Simulation summary

compound  space group  case  theory  remark  result  lab value
Ti4W(001) slab  P2_1/m, monoclinic  film thickness 20.7 Å  r²SCAN+SOC  -  density of states within about 0.2 eV of the Fermi level 1.310 states/eV per atom  -
Au2SeSO8  P-4, tetragonal  -  LAK  doubtful: the average over energy may be far from the value at the Fermi level itself, and can even change the other way  density of states within about 0.4 eV of the Fermi level 0.440 states/eV per atom  -
GeSe2  I-42d  Pd substituting for Ge, 1 in 16  r²SCAN  -  substitution energy 2.03 eV  -
YRuSn3(100) slab  I4mm, tetragonal  film thickness 7.0 Å  PBEsol  doubtful: the cell's symmetry or starting geometry may have kept it from a lower structure  work function 4.24 eV  -
TiNi4Al5  P4/mmm, tetragonal  -  PBEsol  -  elastic constant C33 218.1 GPa; elastic constant C44 127.1 GPa; Poisson's ratio (Hill average) 0.272; longitudinal speed of sound in a polycrystal 6.991 km/s; transverse speed of sound in a polycrystal 3.911 km/s; elastic Debye temperature 558.1 K  -
RhCu  I4_1/amd, tetragonal  neutral Cu-on-Rh antisite (Cu(Rh)), 32-site supercell, μ_Cu at the Cu-rich limit  PET-MAD-S 1.6 (machine-learned potential)  -  defect formation energy 0.07 eV  -
Y2Ir4Ge3Si  P-4m2, tetragonal  -  N12  -  density of states within about 0.4 eV of the Fermi level 0.497 states/eV per atom  -
RuCu2Al6(11-20) slab  P-3m1, trigonal  film thickness 8.1 Å  r²SCAN  -  surface energy 1.47 J/m2  -
tetragonal AgInSe2  -  Lu at the Ag position (Lu(Ag)), 1 of 8 replaced  HSE06  doubtful: it includes the strain energy of another functional's geometry  substitution energy -0.84 eV  -
CsHg2GaSe4  -  (001) thin film, ca. 9 Å thick, in the ordered crystal's own setting, outermost Hg sites occupied by Cu  PBEsol  -  ionization energy 5.56 eV  -
MgLaPd2Al  P4/nmm, tetragonal  -  HSE06  -  calculated band gap 0.00 eV  -
Sc2GeTe  P63/mmc  -  PBEsol  -  lowest optical phonon at the zone centre (negative if imaginary) 79.53 cm⁻¹  -
Hf5Te8  C2/m, monoclinic  I at the Te position (I(Te)) (site 1 of 3), 1 of 16 replaced  r²SCAN-L  -  density of states within about 0.4 eV of the Fermi level 0.513 states/eV per atom  -
Mo2RuAl5  P4/mmm, tetragonal  neutral Al-site vacancy (V(Al)) (next to 8 Al and 4 Mo), relative to the pure elements, supercell of 32 atoms  HSE06  doubtful: it includes the strain energy of another functional's geometry  defect formation energy 1.51 eV  -
V2TiMoO8  Cmm2, orthorhombic  -  HSE06  -  density of states within about 0.4 eV of the Fermi level 0.037 states/eV per atom; spin polarisation near the Fermi level 96.83 %; largest spin moment on one atom 1.471 μB  -
Mg8LaSb6  R-3, rhombohedral  -  PBEsol  without LO-TO splitting  top optical phonon 255 cm-1  -
CrNi5Zn4(110) slab  P4/mmm, tetragonal  film thickness 7.3 Å  HSE06  -  work function 4.51 eV  -
Cs2HfCl4Br2(100) slab  C2/m, monoclinic  film thickness 6.4 Å  r²SCAN  -  electron affinity 2.09 eV  -
Ba3Mg2Zn  P4/mmm, tetragonal  neutral native Zn interstitial (Zn(i)), relative to the pure elements, supercell of 24 atoms  PBEsol  doubtful  defect formation energy 0.46 eV  -
ScCoPdAl(110) slab  F-43m, cubic  film thickness 4.3 Å  PBEsol  -  density of states within about 0.2 eV of the Fermi level 0.664 states/eV per atom; largest spin moment on one atom 0.000 μB  -
Zn3V2O8  Cmce, orthorhombic  Re at the Zn position (Re(Zn)) (site 2 of 2), 1 of 6 replaced  HSE06  doubtful  calculated widest gap near the Fermi level 1.408 eV; calculated gap between filled and empty levels 1.202 eV; net spin moment of the cell 1 μB; largest spin moment on one atom 2.278 μB  undoped Zn3V2O8 (Cmce): band gap = 2.96 eV (powder, UV-vis absorption edge with integrating sphere)
Rb2ZrCl4Br2  C2/m  (010) surface, 7.2 Å film  HSE06  -  calculated band gap 4.62 eV  bulk Rb2ZrCl4Br2 (alloy, Fm-3m): optical gap = 3.78 eV (optical band gap)
WSSe  Pm  -  r²SCAN+D3(BJ)  -  lattice constant a 5.594 Å; lattice constant b 3.234 Å; lattice constant c 6.682 Å; density 8.468 g/cm³; mean distance to the nearest neighbour 2.443 Å; β of the conventional cell 107.0 °  -
ScZr2Zn6  -  (10-10) film, about 13 Å thick ({11-20} on the underlying hexagonal axes)  BEEF-vdW  -  density of states within about 0.2 eV of the Fermi level 0.995 states/eV per atom  -
Co7Ge3Si  P3m1, trigonal  Sb at the Ge position (Sb(Ge)) (8-fold site), 8.33% Sb-doped  PBEsol  -  lattice constant a 3.889 Å; lattice constant c 9.821 Å; mean distance from the doped site to its 8 nearest neighbours 2.553 Å; change in volume per atom 0.935 %  -
Pb2SeTe(100) slab  P4/nmm, tetragonal  film thickness 8.9 Å  LDA  -  electron affinity 3.86 eV  -
WPtAu(001) slab  P4/nmm, tetragonal  film thickness 12.3 Å  PBEsol  -  surface energy 0.99 J/m2  -
La4AuAg2Ga(10-10) slab  R-3m, rhombohedral  film thickness 4.6 Å  HSE06  -  calculated band gap 0.00 eV  -
V4AlSe8  F-43m, cubic  -  r²SCAN  -  lattice constant a 10.20 Å  -
CsCl-type PdIn  -  Ru at the Pd position (Ru(Pd)), 1 of 16 replaced  PBEsol  -  density of states within about 0.4 eV of the Fermi level 0.348 states/eV per atom  -
RbSnCl2I(110) slab  P2_1/m, monoclinic  film thickness 9.2 Å  PBEsol+D3(BJ)  -  calculated smallest direct gap 3.188 eV  -
Ba2AlSiP  P21/m  (010) surface, 17.3 Å film  r²SCAN+D3(BJ)  -  electron affinity 2.60 eV  -